- nitrosonium tetrafluoroborate (Cm): optB86b-vdW calculated least direct gap 2.76 eV
- Ca3S2Br2 (R-3m): HSE calculated least direct gap 4.93 eV
- ordered Mg₀.₂Cd₀.₈Se (I4̄): HSE calculated least direct gap 1.94 eV
- Na₅PrW₄O₁₆ (I4₁/a), spin-paired calculation: r²SCAN (remark: 4f levels left out) calculated least direct gap 4.74 eV
- Ba5Ta4O15 (P-3m1): HSE calculated least direct gap 4.58 eV
- SrTlAs (Pnma): HSE calculated least direct gap 0.80 eV
- Bi2O2(TeO3) (Aem2): HSE calculated least direct gap 3.22 eV, calculated band gap with spin-orbit coupling 3.14 eV [lab value: band gap = 3.21 eV]
- lithium tetrachloroaluminate (I4̄): r²SCAN calculated least direct gap 6.70 eV